PET-OMat-S (machine-learned potential) run on LaPtGeN (space group P4/nmm) finished: cell volume per atom = 17.8 A^3/atom
MACE-MPA-0 (machine-learned potential) run on Ir2PtAl3 (space group Cmmm) finished: cell volume per atom = 14.1 A^3/atom
PET-OMat-S (machine-learned potential) run on Cu2FeSnS4 (space group I-42m) (remark: not the ground state) finished: cell volume per atom = 20.0 A^3/atom; vs measured: volume 19.91 Å³/atom (diffraction)
PET-MAD-S 1.6 (machine-learned potential) run on Ti2Ta5 (space group R-3m), +1% strain applied along the [11-20] axis finished: cell volume per atom = 17.8 A^3/atom
LDA run on HgCdSeTe (space group R3m) finished: cell volume per atom = 30.2 A^3/atom
rev-vdW-DF2 run on PbGe2Cl6 (space group C2/m), -1% strain applied along the [100] axis finished: cell volume per atom = 32.2 A^3/atom
HSE06+D3 run on PS3F (space group Pc), +1.2% (100) biaxial strain finished: cell volume per atom = 24.4 A^3/atom
PBEsol run on Ba2PtNiS6 (space group Fm-3m) finished: cell volume per atom = 20.5 A^3/atom
SCAN run on RuAl2 (space group Fm-3m) finished: cell volume per atom = 16.2 A^3/atom
PBEsol run on 15R-ZnS (space group R3m) finished: cell volume per atom = 19.2 A^3/atom; vs measured: volume 19.85 Å³/atom (15-layer polytype, diffraction)
r2SCAN run on Hg7Se5Te2 (space group R3m), +1.5% biaxial strain in the (0001) plane finished: cell volume per atom = 31.9 A^3/atom
PBEsol run on M'-YTaO4 (space group P2/c) finished: cell volume per atom = 12.1 A^3/atom; vs measured: volume 12.25 Å³/atom (diffraction)